{"compound": "RbKSn2O3", "space_group": "R-3m", "system": "-0.5% biaxial strain parallel to (0001)", "method": "GGA-PBE", "remark": "without LO-TO splitting", "top optical phonon [cm⁻¹]": 622}
{"compound": "CoGa2", "space_group": "P4/mmm", "method": "GGA-PBEsol", "remark": "without LO-TO splitting", "top optical phonon [cm⁻¹]": 253}
{"compound": "InWO3", "space_group": "Pm-3m", "system": "+0.75% uniaxial deformation along [001]", "method": "GGA-PBEsol", "remark": "without LO-TO splitting", "top optical phonon [cm⁻¹]": 489}
{"compound": "CaBe2As2", "space_group": "P-3m1", "method": "PET-OMAD-S+D3(BJ) (machine-learned potential)", "remark": "without LO-TO splitting", "top optical phonon [cm⁻¹]": 485}
{"compound": "AuZn3", "space_group": "R-3m", "method": "PET-OMAD-S (machine-learned potential)", "remark": "without LO-TO splitting", "top optical phonon [cm⁻¹]": 197}
{"compound": "VMoN2", "space_group": "P-6m2", "system": "-1% biaxial strain parallel to (0001)", "method": "GGA-PBEsol", "remark": "without LO-TO splitting", "top optical phonon [cm⁻¹]": 662}
{"compound": "SbY3O6", "space_group": "R3", "method": "SevenNet-l3i5+D3(BJ) (machine-learned potential)", "remark": "without LO-TO splitting", "top optical phonon [cm⁻¹]": 578}
{"compound": "rock-salt CsF", "space_group": "Fm-3m", "system": "+1.5% biaxial strain in the (001) plane", "experiment": "CsF (Fm-3m): highest zone-centre phonon = 127 cm⁻¹ (film, far-infrared transmission)", "method": "GGA-PBEsol", "remark": "without LO-TO splitting", "top optical phonon [cm⁻¹]": 130}
{"compound": "Co2GaAl", "space_group": "P4/mmm", "system": "+1.6% biaxial strain parallel to (100)", "method": "optB88-vdW", "remark": "without LO-TO splitting", "top optical phonon [cm⁻¹]": 334}
{"compound": "zinc-blende BeS", "space_group": "F-43m", "system": "-2% uniaxial strain along [001]", "method": "GGA-PBE", "remark": "without LO-TO splitting", "top optical phonon [cm⁻¹]": 564}
{"compound": "CaCdF4", "space_group": "R-3m", "system": "lattice fixed to that of PbCdF4", "method": "GGA-PBE", "remark": "without LO-TO splitting", "top optical phonon [cm⁻¹]": 277}
{"compound": "Nb2Mo3Co3", "space_group": "Amm2", "method": "PET-OMat-S (machine-learned potential)", "remark": "without LO-TO splitting", "top optical phonon [cm⁻¹]": 268}
{"compound": "ScAlN2", "space_group": "C2/m", "system": "-1% uniaxial deformation along [001]", "method": "GGA-PBEsol", "remark": "without LO-TO splitting", "top optical phonon [cm⁻¹]": 718}
{"compound": "SnGeTe2", "space_group": "Cm", "method": "DFT-LDA", "remark": "without LO-TO splitting", "top optical phonon [cm⁻¹]": 152}
{"compound": "chromium(II) fluoride", "space_group": "P2_1/c", "system": "-1.2% biaxial strain parallel to (100)", "method": "PBE+D3(BJ)", "remark": "without LO-TO splitting", "top optical phonon [cm⁻¹]": 489}
{"compound": "TiMoCo4", "space_group": "F-43m", "method": "PET-OMat-S (machine-learned potential)", "remark": "without LO-TO splitting", "top optical phonon [cm⁻¹]": 377}